Simulation summary

Hf₂PtSSe₅ in P3m1, No. 156 / r2SCAN+rVV10 / calculated direct band gap: 1.315 eV
BeZnGeSiAs₄ in I-4, No. 82 / rSCAN / calculated direct band gap: 1.489 eV
Cu₂TlBSe₄ in I-4, No. 82 / GW (G0W0@r2SCAN) / calculated direct band gap: 0.429 eV
monoclinic aluminum orthoniobate in C2/m, No. 12, -1% (001) biaxial strain / revPBE0 / calculated direct band gap: 6.161 eV
In₂GaAl₃Sb₆ in P-4m2, No. 115 / M06-2X / calculated direct band gap: 3.336 eV
BeZn3Te4 in P-43m, -1.5% biaxial strain in the (001) plane / CAM-B3LYP / calculated direct band gap: 5.170 eV
InGa₂AlSb₄ in P-42m, No. 111, +2% (001) biaxial strain / GW (G0W0@r2SCAN) / calculated direct band gap: 0.540 eV
BaAl₂Se₄ in I422, No. 97 / DFT (LDA) / calculated direct band gap: 3.010 eV
BaBi₂ZrO₆ in R-3, No. 148, under 1.5 GPa / HISS+SOC / calculated direct band gap: 4.161 eV
CuBS2 in I-42d, +4.5% uniaxial strain along [001] / DFT-HSE06 / calculated direct band gap: 3.156 eV; vs experiment: CuBS2 (I-42d): optical gap 3.61 eV (at an unstated temperature, by diffuse reflectance, on a powder)
Cs₄Cd₂SnSi in Amm2, No. 38, at the lattice parameters of Cs₄Zn₂SnSi / LC-ωPBE+SOC / calculated direct band gap: 4.267 eV
A-type yttrium(III) oxide in P-3m1, No. 164, +1.6% (0001) biaxial strain / mBEEF / calculated direct band gap: 5.261 eV; vs experiment: unstrained Y2O3 (Ia-3): band gap 5.6 eV (approximate)
CN2OS2 in P212121, at 1 GPa / DD-r2SCANH / calculated direct band gap: 4.784 eV
Na₂PbI₄ in Cmmm, No. 65, +1.2% (001) biaxial strain / DFT-HSE06 / calculated direct band gap: 3.820 eV
Ag₂ZnGeTe₄ in I-4, No. 82 / DFT-r2SCAN / calculated direct band gap: 0.410 eV
Mg2SeTe in R3m / DD-PBE0 / calculated direct band gap: 3.045 eV
Pb3Zn2Te5 in I-4m2 / DFT (LDA) / calculated direct band gap: 0.558 eV
PdSe2Br2Cl4 in P-1 / HISS+SOC / calculated direct band gap: 3.408 eV
LiInTe2 in P3m1 / HSE03 / calculated direct band gap: 1.398 eV; vs experiment: LiInTe2 (chalcopyrite, I-42d): band gap 1.46 eV
Ruddlesden–Popper Sr3Ti2O7 in I4/mmm, +1.5% shear strain between [100] and [001] / optB88-vdW / calculated direct band gap: 2.210 eV
Zn₃SSe₂ in P31m, No. 157 / r2SCAN0 / calculated direct band gap: 3.653 eV
Pb₂CdSSe₂ in Imm2, No. 44 / DFT-r2SCAN / calculated direct band gap: 1.425 eV
RbAuO₂ in Cmcm, No. 63 / DFT-HSE06 / calculated direct band gap: 3.687 eV
B₂CSe in I-42d, No. 122 / DD-r2SCANH / calculated direct band gap: 1.720 eV